First-principles data

SnGe6C [P3m1] (+2% [0001] uniaxial strain) was studied in DFT-r2SCAN, where its mean density of states in a window of roughly ±0.2 eV centred on EF equals 0.047 states/eV per atom, its strain energy per atom equals 4.468 meV per atom and its axial stress under uniaxial loading (tensile positive) equals 3.471 GPa.

Within HSE06@PBE, ordered Ga0.5Al0.5BN2 [Cm] (-1.2% (001) biaxial strain) is found to have a calculated energy band gap of 5.29 eV.

KGaSiO4 [P63] was studied in DFT-PBEsol, where its E_f equals -2.42 eV atom⁻¹.

Within PET-MAD-S 1.6 (machine-learned potential), PbBaZr2O6 [P4/mmm] (+2% uniaxial strain along [100], other dimensions held) is found to have a strain energy per atom of 5.343 meV per atom and an axial stress under uniaxial loading (tensile positive) of 5.648 GPa.

Within DFT-PBE, SnGeO4 [Pmn21] (+2% uniaxial strain along [100]) is found to have a calculated direct band gap of 0.916 eV.

LaAlPAs [P3m1] was studied in GW (G0W0 from PBE), where its calculated energy band gap equals 0.64 eV.

Within DFT-PBEsol, tungsten sulfide (WS3) [Pm-3m] (-1.2% (111) biaxial strain) is found to have an average volume per atom of 24.8 A^3/atom.

the Mg-Al compound MgAl2 [Fd-3m] was studied in PET-OMAD-S (machine-learned potential), where its average volume per atom equals 18.6 A^3/atom.

Within DFT-PBE, ordered ZrNCl0.5Br0.5 [Pmm2] (lattice parameters set to Ti2N2ClBr values) is found to have a calculated energy band gap of 2.09 eV.

Hf2CSi [Pmc21] was studied in PET-OMAD-S (machine-learned potential), where its Hill shear modulus equals 102.7 GPa, its Young's modulus (Voigt–Reuss–Hill average) equals 261.2 GPa, its ν_VRH equals 0.272, its polycrystalline P-wave velocity equals 5.251 km s⁻¹, its transverse wave speed cT in a polycrystalline solid equals 2.941 km s⁻¹ and its Debye temperature ΘD from the average sound velocity equals 405.5 K.

Within DFT-PBEsol, the Gd-Zn-Pb compound GdZnPb [P63/mmc] is found to have a net spin moment of 2.38 μ_B/atom.

Within revTPSS, Ta2HfW2C5 [C2/m] (remark: doubtful: it includes the strain energy of another functional's geometry) is found to have an E_f of -0.49 eV atom⁻¹.

In2CO [Fd-3m] was studied in MACE-MPA-0 (machine-learned potential), where its E_f equals 0.02 eV atom⁻¹.

hcp Zn [P63/mmc] (under uniaxial strain of +2% in the [0001] direction, other dimensions fixed) was studied in DFT-PBE, where its mean density of states in a window of roughly ±0.2 eV centred on EF equals 0.189 states/eV per atom.

titanium molybdenum silicide (TiMoSi2) [Pmm2] (+0.75% (001) biaxial strain) was studied in DFT-r2SCAN, where its maximum distance from Mo to its first-shell neighbors equals 3.140 Å and its ε⊥ (normal to the (001) plane) equals -0.797 %.

Within DFT-PBE, tungsten chromium oxide (WCrO6) [P4/mmm] is found to have an average volume per atom of 13.1 A^3/atom.

Within DFT-PBE, gallium aluminum telluride (GaAlTe3) [Imma] is found to have a mean density of states in a window of roughly ±0.2 eV centred on EF of 0.291 states/eV per atom.

Within DFT-PBE, ThCr2Si2-type BaRu2As2 [I4/mmm] is found to have a frequency of the lowest Γ-point optical mode (negative values denote imaginary frequencies) of 73.49 cm⁻¹.

barium bismuth niobium oxide (Ba2BiNbO6) [Pmm2] was studied in PW91 (remark: doubtful: it includes the strain energy of another functional's geometry), where its E_f equals -2.41 eV atom⁻¹.

A sheet of SbVSe4 (+1.6% uniaxial strain in its plane, at right angles to a shortest lattice vector) was studied in DFT-PBEsol, where its E_vac − EF equals 5.27 eV.

A sheet of HfSeTe was studied in DFT-PBEsol (remark: doubtful: it includes the strain energy of another functional's geometry), where its E_f equals -1.04 eV atom⁻¹.

Within DFT-r2SCAN, barium zirconium tin oxide (Ba2ZrSnO6) [Fm-3m] is found to have a calculated direct band gap of 4.718 eV. In the lab, BaZr0.5Sn0.5O3 (alloy, Pm-3m) shows a band gap of 4.2 eV (UV-vis diffuse reflectance at room temperature).

ordered Ga0.5Al0.5As0.5Sb0.5 [I212121] was studied in DFT-r2SCAN, where its bulk modulus B equals 63 GPa.

Within CHGNet 0.3.0 (machine-learned potential), strontium indium chromium oxide (SrInCrO4) [I4mm] (remark: not the ground state) is found to have a frequency of the lowest Γ-point optical mode (negative values denote imaginary frequencies) of -197.2 cm⁻¹.